{"formula": "Cs3CoS3", "sg": "C2/c", "xc": "r2SCAN", "calculated bandgap energy [eV]": 1.23}
{"formula": "In2SnBr6", "sg": "R3, rhombohedral", "xc": "DD-RSH-CAM with spin-orbit coupling", "calculated bandgap energy [eV]": 3.47}
{"formula": "TaReCo", "sg": "Imma", "xc": "PBE", "atomic volume [Å3/atom]": 14.7}
{"formula": "Ca2NH", "sg": "Fd-3m, cubic", "xc": "PBE", "mass per unit volume [g/cc]": 2.45, "atomization energy per atom [eV atom⁻¹]": 3.63}
{"formula": "KCoO2", "sg": "I-42d, tetragonal", "xc": "r2SCAN+U", "formation energy [eV atom⁻¹]": -1.42}
{"formula": "K2AgCuF6", "sg": "R3, rhombohedral", "xc": "HSE06", "calculated minimum vertical gap between the valence and conduction bands [eV]": 2.72}
{"formula": "Nd2Mg3Te5", "sg": "P3m1, trigonal", "xc": "r2SCAN+rVV10", "mass per unit volume [g/cc]": 5.04, "D(EF) [per eV per atom]": 0.228}
{"formula": "UFe2Si2", "sg": "I4/mmm, tetragonal", "case": "nonmagnetic calculation", "xc": "r2SCAN", "K0 [GPa]": 197}
{"formula": "RhOF3", "sg": "P42/mnm", "xc": "r2SCAN+rVV10", "magnetization M [μB per atom]": 0.00}
{"formula": "BaTiO3", "sg": "Cmc2_1, orthorhombic", "observed": "BaTiO3 (P4mm): formation enthalpy = -1660 kJ/mol (298 K, Barin's thermochemical tables)", "xc": "r2SCAN+U", "formation energy [eV atom⁻¹]": -3.31}
{"formula": "MnHfS2", "sg": "P6_3/mmc, hexagonal", "xc": "r2SCAN", "G-modulus [GPa]": 67, "Young's modulus E [GPa]": 167}
{"formula": "EuTiO3", "sg": "I4/mcm, tetragonal", "observed": "EuTiO3 (Pm-3m): Young's modulus = 280 GPa (from the resonant ultrasound elastic moduli of Li et al.)", "xc": "PBE", "G-modulus [GPa]": 83.2, "Young's modulus E [GPa]": 216}
{"formula": "ScTiBe4", "sg": "P-3m1, trigonal", "xc": "r2SCAN", "magnetization M [μB per atom]": 0.26}
{"formula": "GdPa4N5", "sg": "P4/nmm, tetragonal", "xc": "r2SCAN", "atomic volume [Å3/atom]": 15.1}
{"formula": "K3Cu8S8", "sg": "Imm2, orthorhombic", "xc": "r2SCAN", "magnetization M [μB per atom]": 0.00}
{"formula": "Li7N2Cl", "sg": "P-3m1", "xc": "r2SCANh", "formation energy [eV atom⁻¹]": -0.68}